DFT results

MnP-type NiSi (Pnma), -1.2% biaxial strain in the (001) plane; DFT (LDA); volume 11 Å³ per atom [experiment: unstrained NiSi (Pnma): volume = 12.09 Å³/atom (diffraction)]